DFT results

Si3C2Ge (space group P3m1); GFN1-xTB (tight binding) (remark: doubtful: it relaxed to a cell whose proportions differ from the given one's by over 8%); volume 14.5 Å³ per atom
AlZn (space group R-3m), in the CdAl lattice; PET-MAD-S 1.6 (machine-learned potential) (remark: doubtful: it relaxed to a cell whose proportions differ from the given one's by over 8%; without LO-TO splitting); highest zone-center phonon frequency 148 cm⁻¹
PtNiFe2B4 (space group Pm); MACE-MPA-0 (machine-learned potential); shear modulus (Hill average) 66.28 GPa; Young's modulus (Hill average) 183.1 GPa
NbZrH4 (space group R-3m); PET-OMat-S (machine-learned potential); formation energy -0.41 eV per atom
Pb3F5I (space group Cmc21), sheared by +3.6% between the [010] and [100] axes; r2SCAN (remark: doubtful); mean electron effective mass 0.92 electron masses
NbTi2HfO8 (space group Imm2); PBEsol; density of states within about 0.4 eV of the Fermi level 0.471 states/eV per atom; spin polarisation near the Fermi level 19.76 %; largest spin moment on one atom 0.216 μB
half-Heusler YPdBi (space group F-43m); PBE; volume 25.4 Å³ per atom
Al4Ga3PAs6 (space group Cm); HSE06@PBE; calculated band gap 1.93 eV
Bi2InTl (space group P4/mmm); PBE+SOC; density of states within about 0.2 eV of the Fermi level 0.532 states/eV per atom
NbSSe (space group P3m1), in the MoSSe lattice; PBE+D3(BJ); calculated band gap 0.00 eV
Al4Sb3As (space group P-43m); PBEsol; density 4.116 g/cm³; mean distance to the nearest neighbour 2.567 Å; lattice constant a 6.047 Å; mean distance from the Al site to its 4 nearest neighbours 2.620 Å
GaCuI4 (space group I-4), ε_biax = +0.75% in the (001) plane; PBE (remark: doubtful); hole mass (harmonic mean over directions) 1.531 m_e
ZnMgO2 (space group P4/mmm); vdW-DF-cx; volume 9.8 Å³ per atom
B1 GaP; PBE; density of states within about 0.2 eV of the Fermi level 0.561 states/eV per atom; mean Fermi velocity 8.125 10⁵ m/s; energy relative to the zinc blende structure 402.8 meV/atom
Ga5P2As2Sb (space group Cm), -4.5% biaxial strain in the (001) plane; PBEsol; longest distance from As to its first shell of neighbours 2.440 Å; strain normal to the (001) plane 3.455 %
cubic TiBaO3 (space group Pm-3m); GW (G₀W₀@PBE); calculated band gap 2.92 eV [experimental value: band gap = 3.41 eV (thermal gap from high-temperature equilibrium conductivity (above 600 C), conductivity minimum vs PO2)]
ZnTe (space group P63mc), uniaxially strained by +1.5% along [11-20]; MACE-MPA-0 (machine-learned potential); volume 30.0 Å³ per atom [experimental value: unstrained ZnTe (F-43m): volume = 28.22 Å³/atom (diffraction)]
Ti2LaRbO6 (space group P4/mmm); PBE0; calculated smallest direct gap 4.104 eV
Sc4YN5 (space group I4/m); HSE06; calculated smallest direct gap 1.602 eV
In2PAs (space group P3m1); HSE06; calculated smallest direct gap 0.763 eV
Ta2WMoS8 (space group Cm), +1.6% biaxial strain in the (001) plane; r2SCAN; density of states within about 0.4 eV of the Fermi level 0.369 states/eV per atom
Sn8S3Se5 (space group C2/m); PET-MAD-S 1.6 (machine-learned potential); formation energy -0.42 eV per atom
TaNbSb2 (space group Imm2); PBEsol; density 10.38 g/cm³; mean distance to the nearest neighbour 2.772 Å; lattice constant a 3.687 Å; lattice constant b 3.711 Å; lattice constant c 12.10 Å; mean distance from the Sb site to its 6 nearest neighbours 2.781 Å
GeSb2Se4 (space group I-4m2); r2SCAN (remark: doubtful: it includes the strain energy of another functional's geometry); formation energy -0.14 eV per atom
tetragonal YC2 (space group I4/mmm); rev-vdW-DF2; density of states within about 0.2 eV of the Fermi level 0.254 states/eV per atom; mean Fermi velocity 9.323 10⁵ m/s
Sn3CuO4 (space group Pmm2); PBEsol; calculated band gap 0.00 eV
SnHfSi2O8 (space group Pm), (001) in-plane biaxial strain of +3%, no out-of-plane cell relaxation; CHGNet 0.3.0+D3(BJ) (machine-learned potential); energy relative to the unstrained cell 27.12 meV/atom; mean in-plane stress, positive in tension 13.65 GPa
cubic double perovskite WMgBa2O6, ε_biax = -0.8% in the (001) plane; HSE06@PBE; calculated band gap 4.64 eV
ZrCaC4 (space group P-1), ε_biax = +3.6% in the (001) plane; MACE-MPA-0 (machine-learned potential); volume 13.4 Å³ per atom
Co2Fe3 (space group I4/mmm), ε_biax = +2.25% in the (001) plane; PET-OMat-S (machine-learned potential); energy relative to the unstrained cell 8.612 meV/atom; mean in-plane stress, positive in tension 5.245 GPa
Ta3NbC4 (space group Pmm2), +1% uniaxial strain along [001]; PBE; density of states within about 0.2 eV of the Fermi level 0.853 states/eV per atom; energy relative to the unstrained cell 1.535 meV/atom; uniaxial stress, positive in tension 4.298 GPa
MoTa (space group Cmmm); PBEsol; density of states within about 0.2 eV of the Fermi level 0.723 states/eV per atom; mean Fermi velocity 6.488 10⁵ m/s